Simulation summary

Calculations on TiBiAl2O6 (space group R3) with SevenNet-0 (machine-learned potential) yield a lowest zone-center optical phonon frequency (negative if imaginary) of 122.6 cm⁻¹.

With PBEsol, we obtain for CaCdAsBr (space group Pmm2) (2 GPa) a computed electronic band gap of 0.00 eV.

Calculations on HfGeSiO6 (space group P2) with PBE (remark: doubtful: it includes the strain energy of another functional's geometry) yield a formation energy per atom of -2.51 eV/atom.

Calculations on a freestanding sheet of GeBi2Se2Te2 (uniaxial strain εyy = +2%, y in-plane and ⊥ shortest lattice vector) with r2SCAN (remark: doubtful) yield an ionization potential (IP) of 4.61 eV.

Calculations on K2NiF4-type Sr2MnO4 ((001) biaxial strain, ε = -0.8%) with PBE yield an average volume per atom of 13.0 A^3/atom. In the lab, unstrained Sr2MnO4 (I4/mmm) shows a volume of 12.80 Å³/atom (diffraction).

With PW91, we obtain for a freestanding sheet of PtSSe (biaxially strained in plane by +2%) (remark: doubtful) an electron affinity χ of 4.95 eV.

With PET-OMat-S (machine-learned potential), we obtain for CoMn (space group C2/m) an average volume per atom of 11.5 A^3/atom.

Calculations on ordered InP0.4As0.6 (space group C2) with LDA yield a formation energy per atom of -0.21 eV/atom.

With PBE+D3(BJ), we obtain for Pt3Se4S2 (space group R3) (remark: doubtful) a density of states N(E) averaged over approximately EF ± 0.2 eV of 0.167 states/eV per atom.

With HSE06, we obtain for Bi2ScAlO6 (space group P4/mmm) a computed minimum vertical band gap of 2.196 eV.

With MACE-MPA-0 (machine-learned potential), we obtain for ZnSiN2 (space group P3m1) (3 GPa) an average volume per atom of 10.7 A^3/atom.

Calculations on HgCd3S2Te2 (space group P3m1) with PET-OMat-S (machine-learned potential) yield an average volume per atom of 31.3 A^3/atom.

With PET-MAD-S 1.6 (machine-learned potential), we obtain for TlGeN2 (space group P63/mmc) an average volume per atom of 16.2 A^3/atom.

With PBE, we obtain for Ba2SrTi3O9 (space group Amm2) a directional harmonic mean hole mass ⟨1/mh*⟩⁻¹ of 1.324 m₀.

With LDA, we obtain for Ti3Cr3C2N4 (space group P3m1) (remark: doubtful) a magnetization M of 0.18 Bohr magnetons per atom.

With GW (G₀W₀@PBE), we obtain for Ga5AlN6 (space group P3m1) a computed electronic band gap of 3.42 eV.